DFT results

| Compound | Space group | System | Method | Remark | Result | observed |
|---|---|---|---|---|---|---|
| Sr2LaNbO6 (strontium lanthanum niobium oxide) | P4/mmm, #123 | - | DFT (LDA) | - | energy of formation -3.1 eV/atom | - |
| Ta-Nb-Ru compound TaNbRu6 | P4/mmm, #123 | +1.5% strain along the [100] axis, no transverse cell relaxation | SCAN | - | calculated band gap 0.0 eV | - |
| Ba3ZrTi2O9 | P4/mmm | +1.5% shear strain between [100] and [001] | DFT-HSE06 | - | calculated band gap 3.2 eV | - |
| V-Pd-Zn compound V3PdZn8 | P4/mmm, #123 | - | DFT (LDA) | not the ground state; doubtful: it includes the strain energy of another functional's geometry | energy of formation 0.0 eV/atom | - |
| Mo2GeSn | P3m1, #156 | - | DFT-PBE | - | density 7.710 g/cm³; mean distance to the nearest neighbour 2.629 Å; lattice constant a 4.123 Å; lattice constant c 5.607 Å; mean distance from the Mo site to its 4 nearest neighbours 2.643 Å | - |
| Fe-Cd-Sn compound Fe3CdSn | R3m, #160 | biaxial ε_∥ = +1.5%, (0001) plane | DFT-PBE | - | lattice constant a 5.376 Å; lattice constant c 19.76 Å; density 8.029 g/cm³; mean distance to the nearest neighbour 2.576 Å; shortest distance from Sn to its first shell of neighbours 2.700 Å; longest distance from Sn to its first shell of neighbours 3.107 Å | - |
| MgTiO3 (magnesium titanium oxide) | P4mm, #99 | - | SevenNet-0 (machine-learned potential) | - | energy of formation -2.8 eV/atom | MgTiO3 (R-3): formation enthalpy = -1571.1 kJ/mol (298 K) |
| TiCr3N4 (titanium chromium nitride) | Pm-3m, #221 | - | WC | not the ground state; doubtful: it includes the strain energy of another functional's geometry | energy of formation -0.8 eV/atom | - |
| TaNb3N4 (tantalum niobium nitride) | Pmm2, #25 | uniaxially strained by +1.5% along [010] | DFT-PBE | - | volume 11 Å³/atom | - |
| Zn5S4Se | R3m, #160 | - | DFT (LDA) | doubtful: it includes the strain energy of another functional's geometry | energy of formation -0.8 eV/atom | - |
| B1 TaC | - | - | WC | - | volume 11 Å³/atom | volume = 11.04 Å³/atom (diffraction) |
| ZrSiC2 | P63mc | - | DFT-PBE | - | mean electron mass 0.23 m_e | - |